First-principles data

tetragonal Cs<sub>3</sub>MgCl<sub>5</sub> in #140 by r2SCAN => volume per atom 35.4 Å³/atom
Pd6Sn2B in Fm-3m by r2SCAN => theoretical density 10.65 g/cc, formation energy with respect to competing phases 33 meV atom⁻¹, cohesion energy 4.56 eV per atom, density of states at the Fermi level 0.44 per eV per atom
monoclinic BaSbO<sub>3</sub> in #12 by DD-r²SCANH with spin-orbit coupling => calculated E<sub>g</sub> 2.85 eV; vs measured: BaSbO3 (breathing-distorted cubic perovskite, Fm-3m): smallest direct gap = 2.54 eV (powder, 300 K, diffuse reflectance spectroscopy)
monoclinic Rb<sub>2</sub>MoO<sub>4</sub> by r²SCAN+rVV10 => theoretical density 4.01 g/cc, formation energy with respect to competing phases -141 meV atom⁻¹, cohesion energy 5.02 eV per atom; vs measured: density = 3.877 g/cm³ (I, monoclinic, X-ray powder diffraction)
monoclinic InTaO<sub>4</sub> by HSE06 => calculated direct gap E<sub>g</sub>^dir 5.53 eV, theoretical density 8.25 g/cc
SOBr2 in P21/c by r²SCAN+D4 => volume per atom 26.8 Å³/atom
hexagonal TlBiSe<sub>2</sub> in #194 by HSE06 => calculated E<sub>g</sub> 0.70 eV
triclinic K<sub>2</sub>Ba<sub>4</sub>W<sub>2</sub>O<sub>11</sub> in #1 by r2SCAN => volume per atom 17.4 Å³/atom